Relaxed structures from a DFT study of Ru on La's site in LaAlO3 (R-3c)

They can include metastable forms and reference structures, such as a clean host or a free molecule. Learned potentials proposed many of the starting structures, and made any amorphous part.

A periodic cell (Al40La39O120Ru, charge -3), relaxed in r2SCAN:
200
Lattice="-2.6844 -4.6495 13.1107 8.0532 7.7492 8.7405 -13.4219 1.5498 4.3702" pbc="T T T"
Al -0.005 0.013 0.049
O 1.513 2.419 3.139
La -5.381 0.006 3.277
O -2.949 -0.005 3.29
Ru 0 1.33 4.212
Al -8.066 1.549 4.369
Al -2.719 1.543 4.353
O -6.769 0.647 5.435
O 2.796 3.109 5.446
O -1.512 0.573 5.519
O -9.428 0.867 5.468
O -4.114 0.928 5.499
O -7.89 3.099 5.469
La -5.366 3.097 5.464
O -2.565 3.109 5.455
La 0.004 3.276 5.595
Al -10.767 0.031 6.576
Al -5.364 -0.001 6.552
Al 0.004 -0.037 6.573
Al 2.708 4.666 6.563
O -6.65 -0.916 7.614
O -9.324 -0.7 7.646
La -8.08 1.545 7.643
La -2.678 1.544 7.63
O -3.983 3.751 7.619
O 4.099 3.981 7.64
O -1.288 -0.891 7.674
O -3.972 -0.637 7.674
O -10.665 1.54 7.661
O -5.537 1.544 7.667
O -0.144 1.549 7.653
O -9.296 3.792 7.664
O 1.435 3.783 7.695
O -6.647 4.009 7.676
O -1.321 4.021 7.73
La 5.385 6.206 7.664
Al -8.054 -1.55 8.744
Al -2.687 -1.543 8.736
Al -10.694 3.073 8.731
Al -5.364 3.106 8.744
Al 0.007 3.099 8.772
O -1.4 -2.455 9.815
O -4.089 -2.181 9.849
La -10.8 0.039 9.768
O -7.875 0.022 9.81
La -5.362 0.016 9.825
O -2.526 0.013 9.832
La -0.006 -0.011 9.834
O -4.057 2.226 9.799
O 1.28 2.179 9.828
O -9.359 2.279 9.828
La -8.056 4.642 9.833
La -2.686 4.649 9.838
O -5.197 4.668 9.825
La 2.707 4.665 9.845
O -1.399 6.83 9.798
O 3.957 6.861 9.823
O 1.273 7.107 9.842
O 6.601 7.065 9.758
O -6.721 2.466 9.897
O -1.387 2.455 9.873
O 0.17 4.646 9.857
O -13.288 -0.093 9.968
O -11.926 2.248 9.964
Al -5.374 -3.095 10.921
Al -8.046 1.555 10.931
Al -2.686 1.558 10.923
Al 2.685 1.551 10.936
Al -5.365 6.203 10.939
Al -0.004 6.2 10.929
Al 5.407 6.233 10.944
O -3.977 -3.769 11.994
O -10.912 -1.564 12.043
O -5.532 -1.553 12.03
O -0.182 -1.551 12.029
La -13.428 -1.543 12.015
La -8.058 -1.542 12.01
La -2.696 -1.548 12.015
O 1.403 0.626 12
O -9.365 0.651 11.97
O -4 0.673 11.961
O -6.679 0.879 12.048
O -1.292 0.912 12.043
La -10.733 3.091 12.027
La -5.373 3.122 12.038
O -2.853 3.104 12.029
La -0.009 3.106 12.03
O 2.492 3.095 12.035
O -6.649 5.288 11.995
O -1.289 5.298 12.001
O 4.062 5.282 11.983
O -3.964 5.55 12.028
O 1.393 5.56 12.042
O -5.521 7.744 12.021
O -0.17 7.749 12.004
La -2.701 7.755 12.036
O -12.058 0.886 12.131
O -8.199 3.085 12.064
Al -10.738 -0.002 13.116
Al -5.373 0.01 13.107
Al -0.004 -0.004 13.115
Al -8.046 4.658 13.119
Al -2.7 4.663 13.12
Al 2.681 4.659 13.115
O -2.557 -2.991 14.054
O -4.053 -0.8 14.147
La 5.429 6.205 14.134
O -4.018 8.414 14.115
La -10.74 -3.09 14.205
O -7.891 -3.086 14.188
La -5.32 -3.145 14.214
O -9.435 -0.895 14.163
O -1.401 -0.586 14.23
La -2.694 1.548 14.204
O -10.546 1.552 14.214
La -8.046 1.557 14.219
O -5.224 1.589 14.174
O 0.183 1.572 14.183
La 2.69 1.551 14.205
O 3.957 3.735 14.188
O -6.781 3.771 14.214
O -1.4 3.762 14.185
O -9.463 4.022 14.235
O -4.093 4.028 14.232
O 1.278 4.03 14.234
O -7.92 6.213 14.176
O -2.532 6.206 14.201
La -0.024 6.219 14.214
O 2.866 6.205 14.197
O -12.116 -0.655 14.271
O -6.752 -0.631 14.256
La -5.373 6.313 14.281
Al -13.428 -1.554 15.311
Al -8.06 -1.547 15.294
Al -2.697 -1.547 15.254
Al -5.369 3.116 15.296
Al 0.001 3.106 15.295
O -4.185 -2.365 16.175
O -14.719 -2.466 16.34
O -9.382 -2.443 16.343
O -1.285 2.189 16.337
O -12.041 -2.206 16.423
O -6.741 -2.197 16.449
La -10.758 -0.014 16.406
O -8.246 0.011 16.387
La -5.361 -0.022 16.389
O -2.821 -0.012 16.403
La 0.001 -0.008 16.382
O -6.654 2.194 16.366
O -3.966 2.432 16.39
O 1.404 2.447 16.397
O -9.341 2.468 16.421
O -5.504 4.63 16.417
O -0.156 4.628 16.414
La -8.032 4.682 16.387
La -2.689 4.665 16.388
La 2.692 4.66 16.378
O 5.202 4.651 16.391
O -3.936 6.805 16.38
O -6.726 6.968 16.402
Al -8.057 1.556 17.481
Al -2.675 1.572 17.469
Al 2.689 1.555 17.481
Al -5.371 6.251 17.477
O -2.524 3.129 18.546
O 2.839 3.117 18.545
La -13.493 -1.614 18.621
O -12.147 0.646 18.566
O -6.778 0.652 18.55
O -1.336 0.768 18.565
O -9.461 0.906 18.596
O -4.086 0.935 18.609
O 1.304 0.897 18.59
O -7.893 3.093 18.584
La -5.372 3.128 18.564
La 0.002 3.093 18.57
O -4.079 5.295 18.557
O 1.289 5.317 18.557
O -6.769 5.515 18.599
O -1.385 5.565 18.616
Al -10.741 0.002 19.669
Al -5.392 0.011 19.67
Al -8.054 4.651 19.671
Al -2.685 4.665 19.66
O -9.331 3.747 20.74
O -3.965 3.727 20.729
O 1.389 3.741 20.713
O -10.885 1.564 20.756
La -8.061 1.556 20.765
O -5.557 1.553 20.761
La -2.675 1.568 20.772
O -0.137 1.551 20.778
O -6.653 4.004 20.787
O -1.289 3.99 20.769
Al -5.372 3.1 21.852
Al 0.009 3.11 21.852
O -9.444 2.21 22.929
O -5.187 4.645 22.944
O -6.767 2.464 22.969
La -8.054 4.654 22.969

A periodic cell (Al40La39O120Ru, charge -2, atomic moments summing to 2.9 μB), relaxed in r2SCAN:
200
Lattice="-2.6844 -4.6495 13.1107 8.0532 7.7492 8.7405 -13.4219 1.5498 4.3702" pbc="T T T"
Al 0 0.001 0.014
La -5.369 0.002 3.276
O -2.891 -0.002 3.279
Ru 0.002 -0.002 3.277
O -1.3 2.25 3.273
O 1.448 2.5 3.273
Al -2.663 1.545 4.363
Al -8.055 1.552 4.371
La -2.613 -1.51 5.408
La -0.001 3.021 5.406
O -6.783 0.633 5.457
O -1.447 0.694 5.537
O -9.453 0.903 5.465
O -4.106 0.923 5.464
O 1.323 0.915 5.541
O -7.877 3.098 5.463
La -5.357 3.094 5.46
O -2.54 3.116 5.458
O 2.852 3.104 5.455
Al 0.002 0.001 6.54
Al -10.751 0.013 6.561
Al -5.358 -0.003 6.551
Al 2.678 4.644 6.55
O -6.626 -0.92 7.642
O -9.306 -0.648 7.64
La -8.069 1.549 7.646
O -5.529 1.55 7.649
La -2.674 1.551 7.64
O -3.946 3.739 7.649
O -6.627 4.019 7.649
O -1.26 4.011 7.644
O 4.108 4.009 7.639
O -1.264 -0.903 7.661
O -3.946 -0.63 7.652
O -10.817 1.547 7.651
O -0.149 1.544 7.671
O -9.306 3.744 7.654
O 1.43 3.73 7.652
La 5.376 6.199 7.653
Al -8.057 -1.547 8.743
Al -2.684 -1.545 8.733
Al -10.751 3.085 8.735
Al -5.368 3.101 8.741
Al 0.006 3.1 8.736
O -1.42 -2.46 9.827
O -4.109 -2.18 9.829
La -10.801 0.04 9.78
O -7.876 0.005 9.826
La -5.364 0.005 9.831
O -2.523 0.009 9.83
La 0 -0.002 9.824
O -9.454 2.199 9.837
O -4.108 2.193 9.839
O 1.261 2.186 9.845
O -6.784 2.47 9.838
O -1.421 2.475 9.841
La -8.061 4.643 9.831
O -5.205 4.653 9.831
La -2.684 4.651 9.832
O 0.167 4.653 9.827
La 2.697 4.652 9.833
O -1.419 6.829 9.825
O 3.942 6.834 9.832
O 1.262 7.119 9.83
O 6.604 7.065 9.759
O -13.29 -0.048 9.903
Al -5.37 -3.1 10.929
Al -8.053 1.548 10.925
Al -2.685 1.552 10.927
Al -5.367 6.2 10.93
Al 0.001 6.2 10.922
Al 5.388 6.208 10.929
O -3.948 -3.747 11.995
O -10.904 -1.558 12.03
O -5.53 -1.551 12.021
La -2.686 -1.556 12.021
La -13.425 -1.54 12.012
La -8.052 -1.547 12.018
O -0.167 -1.548 12.016
O -9.313 0.633 12.016
O -3.947 0.637 12.013
O 1.427 0.627 12.02
O -12.006 0.904 12.037
O -6.629 0.912 12.016
O -1.259 0.919 12.019
La -10.738 3.094 12.012
O -8.206 3.098 12.026
La -5.371 3.111 12.029
O -2.85 3.099 12.024
La 0.002 3.101 12.018
O 2.518 3.097 12.025
O -6.63 5.286 12.016
O -1.26 5.279 12.013
O 4.095 5.283 12.005
O -3.94 5.562 12.009
O 1.419 5.563 12.017
O -0.162 7.747 12.014
O -5.519 7.752 12
La -2.689 7.754 12.023
Al -10.736 -0.003 13.107
Al -5.37 -0.001 13.111
Al 0.001 -0.009 13.112
Al -8.049 4.652 13.112
Al -2.691 4.654 13.114
Al 2.69 4.656 13.112
O -2.553 -3.045 14.122
O -4.045 8.389 14.127
La -10.739 -3.098 14.199
O -7.88 -3.096 14.198
O -9.473 -0.918 14.199
O -4.107 -0.887 14.203
O -12.155 -0.637 14.217
O -6.794 -0.619 14.208
O -1.423 -0.624 14.206
O -10.572 1.548 14.205
La -2.687 1.539 14.206
La -8.054 1.553 14.207
O -5.207 1.564 14.193
O 0.17 1.554 14.197
La 2.689 1.55 14.201
O -6.797 3.736 14.211
O -1.422 3.733 14.204
O 3.944 3.728 14.202
O -9.477 4.016 14.207
O -4.111 4.03 14.207
O 1.262 4.025 14.205
O -7.912 6.194 14.196
O -2.514 6.2 14.2
La -0.008 6.209 14.206
O 2.862 6.202 14.199
La -5.301 -3.134 14.255
La -5.372 6.278 14.256
Al -8.048 -1.552 15.291
Al -2.687 -1.57 15.3
Al -13.423 -1.548 15.302
Al -10.735 3.098 15.298
Al -5.366 3.107 15.294
Al 0.004 3.102 15.295
O -14.694 -2.46 16.365
O -9.323 -2.464 16.38
O -12.006 -2.191 16.394
O -6.643 -2.186 16.394
La -10.749 -0.014 16.396
O -8.222 -0.002 16.391
La -5.356 -0.014 16.386
O -2.836 0.006 16.384
La 0.002 -0.002 16.387
O -6.628 2.181 16.387
O -1.253 2.182 16.388
O -9.314 2.464 16.389
O -3.939 2.459 16.382
O 1.432 2.47 16.38
O -5.521 4.636 16.402
La -2.683 4.648 16.388
O -0.158 4.645 16.394
O 5.21 4.649 16.388
La -8.042 4.668 16.389
La 2.699 4.661 16.38
O -3.922 6.793 16.385
O -6.671 7.041 16.386
Al -8.053 1.55 17.479
Al -2.681 1.542 17.482
Al 2.686 1.552 17.477
Al -5.37 6.219 17.475
La -13.488 -1.595 18.628
O -12.165 0.624 18.574
O -6.798 0.639 18.578
O -1.428 0.628 18.575
O -9.481 0.918 18.571
O -4.113 0.929 18.572
O 1.257 0.919 18.565
O -7.893 3.096 18.575
La -5.37 3.11 18.567
O -2.514 3.101 18.57
La 0.005 3.101 18.573
O 2.845 3.104 18.56
O -4.105 5.281 18.573
O 1.26 5.287 18.576
O -6.788 5.545 18.576
O -1.424 5.577 18.576
Al -10.742 -0.004 19.663
Al -5.364 0.001 19.662
Al -8.051 4.654 19.664
Al -2.682 4.659 19.663
La -2.681 1.54 20.745
O 1.422 3.726 20.746
O -5.529 1.546 20.759
O -0.164 1.548 20.757
O -10.894 1.554 20.754
La -8.052 1.551 20.757
O -9.311 3.734 20.755
O -3.942 3.727 20.753
O -6.628 4.01 20.759
O -1.256 4.019 20.756
Al -5.365 3.099 21.848
Al 0.009 3.106 21.851
O -9.477 2.185 22.94
O -6.79 2.462 22.936
O -5.201 4.647 22.943
La -8.051 4.651 22.952

A periodic cell (Al40La39O120Ru, atomic moments summing to 1 μB), relaxed in r2SCAN:
200
Lattice="-2.6844 -4.6495 13.1107 8.0532 7.7492 8.7405 -13.4219 1.5498 4.3702" pbc="T T T"
Ru 0.508 0.735 3.18
O 1.471 2.447 3.216
O -2.885 -0.011 3.27
O -1.097 2.056 3.363
Al -8.038 1.541 4.367
Al -2.65 1.492 4.377
O 1.116 0.835 5.203
O -9.496 0.894 5.422
O -4.162 0.929 5.414
O -2.521 3.1 5.436
O -6.821 0.617 5.493
O 2.775 3.044 5.497
O -7.926 3.078 5.484
La -5.356 3.092 5.458
La -0.022 3.123 5.512
O -1.55 0.619 5.612
Al -5.354 -0.011 6.547
Al -0.034 -0.024 6.502
Al 2.685 4.643 6.557
O -9.299 -0.589 7.639
O -3.917 -0.631 7.626
La -8.005 1.528 7.638
La -2.676 1.531 7.64
O -10.925 1.591 7.592
O -5.504 1.551 7.639
O -0.057 1.579 7.574
O -6.593 4.023 7.617
O -1.234 4.013 7.622
O 4.124 4.003 7.615
O -6.608 -0.907 7.679
O -9.266 3.745 7.717
O -3.914 3.733 7.674
O 1.448 3.781 7.702
La 5.372 6.184 7.661
O -1.207 -0.88 7.751
Al -2.677 -1.557 8.729
Al -8.056 -1.548 8.743
Al -5.363 3.094 8.74
Al 0.012 3.098 8.739
Al -10.65 3.1 8.774
O 6.568 7.03 9.71
O -4.124 -2.225 9.783
La -10.809 -0.03 9.803
La -5.365 -0.012 9.834
La 0.004 0 9.814
O -1.439 2.414 9.766
O -6.835 2.455 9.781
O -5.231 4.629 9.849
La -2.68 4.643 9.83
La -8.023 4.658 9.846
La 2.703 4.66 9.848
O -1.431 6.82 9.841
O 3.924 6.823 9.848
O 1.245 7.078 9.789
O -1.454 -2.489 9.865
O -13.337 -0.102 9.947
O -7.893 -0.016 9.851
O -2.568 -0.034 9.878
O -9.54 2.133 9.869
O -4.137 2.17 9.869
O 1.245 2.173 9.853
O 0.122 4.622 9.862
Al -5.362 -3.103 10.934
Al -8.054 1.535 10.925
Al -2.681 1.545 10.927
Al -5.358 6.195 10.932
Al -0.001 6.195 10.925
Al 5.408 6.204 10.941
O -11.935 0.963 11.928
O -3.899 -3.698 12.028
La -8.042 -1.553 12.015
O -10.872 -1.537 11.994
O -5.494 -1.526 11.981
La -2.676 -1.545 11.969
O -0.123 -1.534 11.99
O -6.588 0.935 11.989
O -1.225 0.928 11.994
O -8.187 3.108 11.991
La -5.363 3.107 12.025
O -2.803 3.112 11.989
La 0.008 3.109 12.016
O 2.547 3.102 12.004
O -6.614 5.305 12.045
O 4.104 5.289 12.036
O -3.926 5.563 12.001
O 1.428 5.558 12.007
La -2.687 7.736 12.018
La 2.693 7.731 12.021
O -5.488 7.772 11.97
O -0.13 7.767 11.99
O -9.262 0.637 12.078
O -3.904 0.645 12.088
O 1.456 0.644 12.065
La -10.721 3.113 12.072
O -1.248 5.311 12.053
Al -10.733 -0.002 13.09
Al -5.371 -0.013 13.112
Al 0.004 -0.003 13.104
Al -8.046 4.645 13.109
Al 2.69 4.647 13.113
Al -2.687 4.654 13.11
Al -5.37 9.263 13.142
O -1.468 -0.659 14.146
O -12.196 -0.643 14.133
O -6.832 -0.643 14.142
La 5.428 6.19 14.137
La -5.353 -3.18 14.231
O -7.918 -3.119 14.225
O -4.161 -0.974 14.249
O -9.51 -0.931 14.239
O -10.614 1.533 14.211
La -8.05 1.544 14.197
O -5.231 1.521 14.233
O 0.142 1.523 14.233
La 2.698 1.549 14.193
La -2.688 1.579 14.187
O -6.807 3.716 14.214
O -1.429 3.718 14.206
O 3.931 3.719 14.217
O -9.501 3.979 14.156
O -4.113 3.977 14.164
O 1.252 3.99 14.178
O -7.947 6.165 14.212
O -2.535 6.174 14.228
La -0.008 6.196 14.207
O 2.831 6.183 14.216
O -4.104 8.347 14.183
O -2.547 -3.182 14.328
La -5.387 6.247 14.268
Al -8.032 -1.561 15.288
Al -13.418 -1.55 15.285
Al -2.713 -1.481 15.254
Al -10.734 3.095 15.304
Al -5.363 3.099 15.292
Al 0.003 3.105 15.294
Al -2.717 7.737 15.292
O -6.527 -2.172 16.332
O -9.259 -2.451 16.445
O -11.958 -2.166 16.359
La -10.716 0.005 16.374
O -8.159 0.002 16.372
La -5.4 0.034 16.399
O -2.829 -0.02 16.383
La 0.045 0.055 16.381
O -6.611 2.207 16.43
O -1.241 2.183 16.413
O -3.923 2.449 16.37
O -9.294 2.454 16.362
O 1.43 2.462 16.386
O -5.481 4.641 16.369
La -2.693 4.64 16.394
La -8.031 4.668 16.385
O -0.15 4.666 16.365
La 2.704 4.655 16.378
O 5.258 4.667 16.354
O -3.895 6.796 16.43
O -6.662 7.02 16.368
O -14.654 -2.424 16.458
Al -8.056 1.549 17.483
Al -2.682 1.544 17.483
Al 2.696 1.55 17.485
Al -5.374 6.229 17.463
La -13.376 -1.577 18.513
O -9.504 0.883 18.52
O -4.115 0.902 18.549
O 1.24 0.859 18.511
O -6.8 5.483 18.53
O -1.438 5.55 18.538
O -12.196 0.613 18.609
O -6.806 0.627 18.592
O -1.433 0.619 18.582
O -7.938 3.065 18.607
La -5.375 3.12 18.572
O -2.531 3.081 18.591
La 0.005 3.103 18.579
O 2.823 3.067 18.618
O -4.114 5.263 18.585
O 1.246 5.262 18.585
Al -10.727 -0.007 19.665
Al -5.364 0 19.662
Al -8.051 4.645 19.666
Al -2.679 4.649 19.664
O -10.863 1.566 20.726
O -5.5 1.55 20.745
O -0.117 1.572 20.72
O -1.241 4.019 20.744
La -5.376 6.188 20.747
La -8.04 1.554 20.759
La -2.674 1.558 20.764
O -3.926 3.749 20.793
O -9.3 3.767 20.802
O 1.453 3.759 20.804
O -6.617 4.002 20.752
Al -5.365 3.09 21.854
Al 0.008 3.098 21.852
O -9.483 2.166 22.948
O -6.799 2.429 22.908
La -2.679 4.644 22.939
La -8.049 4.637 22.954
O -5.233 4.624 22.979

A periodic cell (Al40La39O120Ru, charge +2, atomic moments summing to 0.9 μB), relaxed in r2SCAN:
200
Lattice="-2.6844 -4.6495 13.1107 8.0532 7.7492 8.7405 -13.4219 1.5498 4.3702" pbc="T T T"
La -5.391 0.038 3.297
O 1.388 2.511 3.315
O -2.941 -0.059 3.384
Al -2.665 1.544 4.362
Al -8.072 1.573 4.375
O -6.756 0.736 5.45
La -5.354 3.109 5.448
La -0.055 3.075 5.405
O -2.586 3.187 5.377
O 2.905 3.171 5.396
La -2.716 -1.468 5.475
O -1.441 0.809 5.561
O -4.077 0.937 5.559
O -9.459 1 5.59
O 1.331 1.057 5.65
Al -0.014 0.067 6.488
Al -5.387 0.008 6.555
Al 2.666 4.65 6.552
Ru -13.168 0.725 7.366
O -1.304 -0.999 7.481
O -6.736 -0.91 7.54
O -9.436 3.617 7.527
O 1.339 3.723 7.543
La -2.698 1.569 7.636
O -4.037 3.737 7.558
La 5.315 6.195 7.59
O -4.03 -0.752 7.666
O -9.465 -0.659 7.71
O -11.349 1.425 7.723
O -5.529 1.495 7.731
La -7.994 1.573 7.655
O -6.726 3.918 7.665
O -1.35 3.909 7.659
O 4.032 3.949 7.689
O 2.521 6.144 7.738
O -0.162 1.463 7.786
Al -2.688 -1.563 8.74
Al -8.064 -1.539 8.743
Al -5.376 3.107 8.738
Al -0.013 3.103 8.73
Al -10.83 3.148 8.766
O -13.234 0.247 9.416
O -2.518 0.057 9.72
O -9.477 2.187 9.721
O 0.153 4.723 9.736
O -1.357 -2.378 9.82
O -7.889 0.038 9.769
La -5.367 -0.017 9.835
La -0.009 0.005 9.817
O -4.061 2.285 9.825
O 1.327 2.317 9.83
La -8.061 4.648 9.825
La -2.688 4.636 9.821
O -5.221 4.705 9.756
La 2.664 4.65 9.823
O -1.35 6.955 9.819
O 4.139 6.975 9.761
La -10.714 0.003 9.888
O -6.755 2.474 9.906
O -1.366 2.5 9.933
O -4.022 -2.193 9.977
O 1.372 7.122 9.952
O 6.947 7.17 10.28
Al -5.387 -3.104 10.948
Al -8.075 1.542 10.909
Al 2.663 1.548 10.917
Al -2.689 1.554 10.912
Al -5.382 6.196 10.912
Al 0.01 6.196 10.92
Al 5.338 6.222 10.96
O -9.39 0.619 11.923
O -4.026 0.624 11.908
O 1.342 0.624 11.92
O -12.093 0.746 11.923
O 4.079 5.249 11.927
O -6.7 5.263 11.927
O -1.331 5.268 11.907
La -2.653 7.732 11.938
La -8.05 -1.564 12.022
La -2.692 -1.517 12.031
O -6.709 0.843 12.039
O -1.337 0.819 12.016
La -10.775 3.123 12.017
O -8.26 3.057 12.043
La -5.373 3.056 11.986
La -0.003 3.087 12.007
O -4.018 5.476 12.03
O 1.361 5.459 12.031
La -13.428 -1.572 12.093
O -10.887 -1.616 12.1
O -5.548 -1.601 12.094
O -0.168 -1.611 12.099
O -2.858 3.045 12.091
O 2.539 3.041 12.1
O -0.178 7.692 12.113
O -4.093 -3.892 12.158
O -5.568 7.695 12.172
Al -2.669 -4.6 13.126
Al -10.753 -0.003 13.098
Al -5.38 0.002 13.109
Al -0.01 0.009 13.106
Al -8.075 4.646 13.093
Al -2.675 4.639 13.094
Al 2.693 4.647 13.113
O -7.897 -3.038 14.121
O -2.496 -2.981 14.064
O -10.628 1.616 14.087
O -5.212 1.605 14.124
O 0.153 1.613 14.126
La -5.406 6.064 14.065
O -7.839 6.296 14.141
O -2.507 6.264 14.105
O 2.821 6.261 14.121
La -10.718 -3.093 14.196
O -9.42 -0.803 14.189
O -4.045 -0.812 14.169
La -8.072 1.536 14.184
La -2.696 1.529 14.196
La 2.668 1.55 14.208
O -6.732 3.819 14.156
O -1.36 3.834 14.176
O 4.004 3.837 14.197
La 0.046 6.175 14.177
La -5.35 -3.045 14.28
O -12.111 -0.62 14.276
O -6.732 -0.621 14.295
O -1.369 -0.592 14.282
O -9.405 4.036 14.296
O -4.04 4.03 14.302
O 1.325 4.033 14.293
O -4.096 8.468 14.283
Al -2.604 7.713 15.216
Al -13.427 -1.55 15.308
Al -2.693 -1.574 15.314
Al -8.066 -1.543 15.296
Al -5.388 3.086 15.291
Al -0.003 3.108 15.283
O -4.115 6.822 16.193
O -14.749 -2.522 16.311
O -9.401 -2.476 16.285
O -4.065 -2.393 16.301
O -6.724 2.183 16.279
O -1.359 2.222 16.293
O -12.074 -2.282 16.394
O -6.725 -2.278 16.406
La -10.753 -0.001 16.388
La -5.38 -0.01 16.387
O -2.871 -0.006 16.438
La -0.034 0.02 16.388
O -9.397 2.363 16.384
O -4.039 2.408 16.422
O 1.341 2.398 16.417
La -8.119 4.584 16.381
La -2.651 4.558 16.38
O -0.194 4.634 16.437
La 2.672 4.648 16.398
O -6.612 7.121 16.392
O -8.225 -0.051 16.47
O -5.582 4.617 16.462
O 5.182 4.574 16.5
Al 2.669 1.549 17.477
Al -8.067 1.551 17.475
Al -2.704 1.55 17.483
Al -5.409 6.118 17.529
O -10.573 -1.476 18.479
O -1.363 0.743 18.549
O 2.86 3.149 18.515
O -7.9 3.189 18.474
O -2.553 3.173 18.489
O 1.341 5.375 18.524
O -4.04 5.458 18.541
La -13.462 -1.48 18.583
O -12.112 0.726 18.562
O -6.737 0.771 18.568
La -5.388 3.058 18.583
La -0.015 3.111 18.574
O -4.053 0.943 18.673
O -9.422 0.955 18.673
O 1.318 0.952 18.673
O -1.355 5.569 18.666
O -6.739 5.671 18.686
Al -10.757 -0.007 19.657
Al -5.385 0.004 19.668
Al -8.072 4.667 19.669
Al -2.694 4.653 19.669
O -4.043 3.734 20.641
O 1.298 3.736 20.618
O -9.4 3.702 20.66
O -10.938 1.473 20.848
La -8.071 1.544 20.752
O -5.534 1.499 20.846
La -2.688 1.542 20.75
O -6.715 3.922 20.767
O -1.36 3.904 20.788
Al -5.378 3.101 21.837
Al 0.01 3.112 21.848
O -9.419 2.276 22.932
La -8.07 4.651 22.937
O -5.217 4.7 22.867
O -6.737 2.494 23.052

A periodic cell (Al16La15O48Ru, charge -1), relaxed in r2SCAN with forces of up to 0.12 eV/Å left:
80
Lattice="-5.3688 3.0997 8.7405 -5.3688 -3.0997 -8.7405 0 -6.1993 8.7405" pbc="T T T"
Ru -4.889 -2.833 -4.727
O -6.552 -2.29 -3.457
O -5.258 -4.551 -3.446
O -3.885 -2.273 -3.088
Al -5.407 -3.131 -2.135
O -6.863 -3.945 -1.329
La -5.374 -6.235 -1.101
La -8.079 -1.555 -1.106
La -2.649 -1.536 -1.055
O -4.183 -3.976 -1.008
O -5.512 -1.628 -1.035
Al -0.014 -0.017 0.02
O -5.316 -7.675 0.933
O -6.574 -5.348 0.947
O -9.282 -0.782 0.916
O -7.916 -3.052 0.974
O -2.632 -3.079 0.994
O -3.95 -0.748 0.964
La -5.366 -3.106 1.099
O -1.314 -0.795 1.097
O -3.893 -5.445 1.247
O -6.63 -0.705 1.249
Al -5.394 -6.249 2.159
Al -8.099 -1.564 2.16
Al -2.645 -1.538 2.158
O -6.903 -6.895 3.082
O -9.431 -2.519 3.078
O -4.122 -2.359 3.11
La -2.675 -4.635 3.232
La -5.338 -0.015 3.235
La -8.057 -4.657 3.254
O -5.432 -4.702 3.309
O -1.478 -2.468 3.306
O -6.797 -2.367 3.341
O -8.233 -0.063 3.334
O -2.851 -0.041 3.277
O -4.18 -7.115 3.355
Al -5.356 -3.105 4.352
O -2.557 -6.136 5.322
O -3.91 -3.824 5.339
La -2.649 -1.537 5.349
O -6.566 0.833 5.292
O -7.968 -6.181 5.399
La -5.396 -6.205 5.41
O -9.303 -3.826 5.371
La -8.061 -1.58 5.411
O -5.27 -1.517 5.381
O -6.606 -3.856 5.58
O -1.233 -3.788 5.602
O -3.873 0.768 5.598
Al -8.047 -4.656 6.541
Al -2.688 -4.647 6.52
Al -5.364 -0.017 6.523
O -4.137 -5.515 7.428
O -6.863 -0.79 7.433
O -9.492 -5.464 7.491
La -5.356 -3.105 7.638
O -5.456 1.505 7.641
O -6.821 -5.485 7.721
O -1.446 -5.487 7.675
O -8.136 -3.154 7.688
O -2.802 -3.176 7.711
O -4.174 -0.845 7.753
Al -5.381 -6.202 8.713
Al -8.055 -1.569 8.713
Al -2.694 -1.563 8.713
O -5.235 -4.598 9.72
O -6.57 -2.245 9.692
La -8.132 -4.708 9.815
La -2.637 -4.687 9.836
La -5.375 0.051 9.838
O -3.896 -2.291 9.993
Al -5.364 -3.108 10.888
O -6.846 -3.937 11.77
O -4.173 -3.95 12.115
O -5.491 -1.64 12.087
Al -2.661 -4.671 13.045
Al -5.366 0.017 13.044
Al -7.974 -4.613 13.067
La -5.335 -3.088 14.191
